Simulation summary

QSGW gives calomel (HgCl) (on the r2SCAN+rVV10 structure) a calculated least direct gap of 5.02 eV.
GGA-PBE gives alpha′-V2NaO5 a calculated least direct gap of 0.78 eV. Experiment gives it an optical gap of 0.9 eV (single crystal, 300 K, ellipsometry).
r²SCAN gives Si-I (on the r2SCAN+D4 structure) (remark: of the electrons alone, at long wavelengths) a refractive index of 3.42 and a birefringence of 0.000. Experimentally, Si (Fd-3m) has a refractive index of 3.4 (diamond, 300 K).
GGA-PBE gives Na6Si3OS8 (P21/c, no. 14) a lattice constant a of 6.886 Å, a lattice constant b of 14.499 Å, a lattice constant c of 17.702 Å and a cell angle β of 111.35 degrees.
PET-OMATPES (a learned potential that was trained on r²SCAN), at its own relaxed structure and not DFT's predicts that B2 IrLu (Pm-3m, no. 221) has a volume of 18.4 Å³/atom. When it is measured, the volume is 18.50 Å³/atom (diffraction).
PBE+U predicts that orthorhombic VInO4 has a bulk modulus of 78 GPa. In experiments on it, the bulk modulus is 69 GPa (powder, synchrotron X-ray diffraction in a diamond-anvil cell).
GGA-PBEsol predicts that H3PO4 (P21/c, no. 14) has a calculated least direct gap of 6.03 eV.
r²SCAN predicts that perovskite SrGeO3 (on the r2SCAN+D4 structure) (remark: of the electrons alone, at long wavelengths) has a refractive index of 2.06 and a birefringence of 0.000.
vdW-DF2 gives CsScSe2O6 (Pnma, no. 62) a volume of 18.4 Å³/atom. Measurements on CsScSe2O6 (Pnma) find a volume of 17.12 Å³/atom (298 K, diffraction).
vdW-DF3-opt2 predicts that K2NiF4-type RuSr2O4 has an elastic constant C33 of 248 GPa, an elastic constant C44 of 63.5 GPa and an elastic constant C66 of 61.2 GPa. Measurements on it find a C33 of 257.2 GPa (tetragonal layered perovskite, single crystal, 4 K, resonant ultrasound spectroscopy), a C44 of 65.7 GPa (300 K, resonant ultrasound spectroscopy) and a C66 of 65.5 GPa (tetragonal layered perovskite, single crystal, 4 K, resonant ultrasound spectroscopy).
HSE predicts that RbH3Se2O6 (P212121, no. 19) has a calculated least direct gap of 5.83 eV. Experiment gives RbH3Se2O6 (P212121) an optical gap of 4.84 eV (single crystal, 293 K, optical absorption edge).
HISS predicts that SbTeI (C2/m, no. 12) (on the r2SCAN+rVV10 structure) has a calculated least direct gap of 1.79 eV.